1. wurtzite beryllium oxide (space group P6₃mc): PBE0 calculated VBM–CBM gap 10.28 eV; vs measured: band gap = 10.6 eV (wurtzite)